Computed values

formula, space group, theory, result, experiment
Ga2O3, "Pnnm, #58", PET-MAD-S 1.6 (machine-learned potential), mean atomic volume 14 Å^3/atom, "Ga2O3 (C2/m): volume 10.44 Å³/atom (273 K, diffraction)"
Zr2SnS2Se4, "P3m1, #156", evGW0@r²SCAN, calculated direct band gap 1.948 eV, -